[HSE] ZrSnSSe3, sheet, +2% uniaxial strain in its plane, at right angles to a shortest lattice vector: theoretical bandgap energy = 0.82 eV
[PET-OMAD-S (machine-learned potential)] GeSc2S4 (F222): mean atomic volume = 19.9 Å³ per atom
[r²SCAN] Li7Cu (Fmmm), in the unit cell of Au7Cu: N(E) within ~0.2 eV of E_F = 0.405 states/eV per atom
[r²SCAN] Pt3Pd4 (R3): elastic modulus C33 = 312.0 GPa, elastic modulus C44 = 46.82 GPa, VRH Poisson's ratio = 0.394, polycrystalline P-wave velocity = 4.262 km/s, shear sound speed (polycrystalline) = 1.783 km/s, Debye temperature Θ_D from the average sound velocity = 243.2 K
[HSE] Cd2Sn2ZnSe5 (R3m), at a pressure of 1.5 GPa: theoretical bandgap energy = 0.00 eV
[GGA-PBEsol] Ta3TiRh4Cu16 (P-43m), at 4 GPa: mean atomic volume = 12.3 Å³ per atom
[DFT-LDA] Ba2SrScTi2O9 (P-3m1): N(E) within ~0.4 eV of E_F = 0.505 states/eV per atom
[r²SCAN] Ca2Au5Al2 (P4/mmm), under biaxial strain of +0.5% in the (100) plane: energy difference ΔE with respect to the unstrained lattice = 0.415 meV/atom, mean in-plane stress (negative in compression) = 0.558 GPa
[GGA-PBEsol] MnSe (P63mc) (remark: not the ground state): mean atomic volume = 24.9 Å³ per atom; vs lab value: volume 24.70 Å³/atom (diffraction)
[MACE-MPA-0 (machine-learned potential)] Ag8Bi2Sb (C2/m): mean atomic volume = 22.4 Å³ per atom
[HISS] Fe5CoPd2Ni2 (P4/mmm), (001) biaxial strain, ε_∥ = +2%, ε_⊥ = 0: theoretical bandgap energy = 0.00 eV
[HSE] MnSnPAs (I212121) (remark: not the ground state; doubtful: the result may owe much to the strain of another method's geometry): theoretical bandgap energy = 0.00 eV
[AM05] NbPt2Al3 (P4/mmm): E_f = -0.72 eV per atom
[DFT-LDA] C2H6Zn (P21/c) (remark: doubtful: it includes the strain energy of another functional's geometry): E_f = -0.14 eV per atom
[HSE] C4H12I4N2 (P-1): mean atomic volume = 16.2 Å³ per atom; vs lab value: volume 14.74 Å³/atom (295 K, diffraction)
[rVV10] CeIrAl4Ga2 (P4/mmm): theoretical bandgap energy = 0.00 eV